Compound  Symmetry  lab value  Functional  Mean atomic volume [A^3/atom]
MoNd2O10Se2  P-1  volume 14.46 Å³/atom (293 K, diffraction)  r²SCAN  14.6